Simulation summary

We ran DFT (r2SCAN) on CNAS (Ca3Al3NbSi2O14) and found that its static dielectric constant is 15.0. In the lab, it shows a static permittivity of 13.28 (single crystal, in the basal plane, resonance method).
When Al4SiO8 (space group #12) is calculated with DFT (r2SCAN), the static dielectric constant is 8.4.
We ran DFT (r2SCAN) on LaMgAuP2 (space group #156) and found that its static dielectric constant is 23.1.
When HfSnS4 (space group P2/m) is calculated with r2SCAN and r2SCAN+rVV10, the static dielectric constant is 23.9.
We ran DFT (r2SCAN) on strontium orthostannate (space group #55) and found that its static dielectric constant is 11.8.
When Y2Cu2O5 (space group #33) is calculated with r2SCAN and HSE06, the static dielectric constant is 12.1.
When Cs3B6H12Se4Br (space group #186) is calculated with DFT (r2SCAN), the static dielectric constant is 5.7.
When Ba2MgC6O6N6 (space group R-3) is calculated with DFT (r2SCAN), the static dielectric constant is 8.1.
We ran r2SCAN and r2SCAN+rVV10 on P2Te4O13 (space group #14) and found that its static dielectric constant is 16.8.
We ran r2SCAN and r2SCAN+rVV10 on tin(II) thiocyanate (space group #2) and found that its static dielectric constant is 14.8.
We ran r2SCAN+U and HSE06 on Na2CoSi4O10 (space group P-1) and found that its static dielectric constant is 5.9.
We ran r2SCAN+U and HSE06 on AlWO4 (space group #14) and found that its static dielectric constant is 26.8.
When ScF3 (space group P6/mmm) is calculated with DFT (r2SCAN), the static dielectric constant is 6.6.
We ran DFT (r2SCAN) on Ca4HoO(BO3)3 (space group #8) and found that its static dielectric constant is 10.2.
When Mg3CdSe4 (space group #215) is calculated with r2SCAN and r2SCAN+rVV10, the static dielectric constant is 7.3.
When Mg3PN (space group #127) is calculated with DFT (r2SCAN), the static dielectric constant is 31.4.
We ran r2SCAN+U and HSE06 on α-Sr2CrO4 and found that its static dielectric constant is 28.1.
When SrCaMn(PO4)2 (space group #2) is calculated with r2SCAN+U and HSE06, the static dielectric constant is 9.0.
We ran DFT (r2SCAN) on KNaV2O6 (space group #15) and found that its static dielectric constant is 6.7.
When cubic potassium hexafluoromanganate(IV) is calculated with r2SCAN+U and HSE06, the static dielectric constant is 5.3.
When ZrAuIn (space group F-43m) is calculated with DFT (r2SCAN), the static dielectric constant is 23.6.
When bismuth sulfide (space group #166) is calculated with r2SCAN and r2SCAN+rVV10, the static dielectric constant is 54.3. In experiments on Bi2S3 (Pnma), the static permittivity is 100 (single crystal).
When WO(P2O7) (space group C2/m) is calculated with r2SCAN and r2SCAN+rVV10, the static dielectric constant is 9.6.
We ran DFT (r2SCAN) on LaBSe3 (space group #33) and found that its static dielectric constant is 15.9.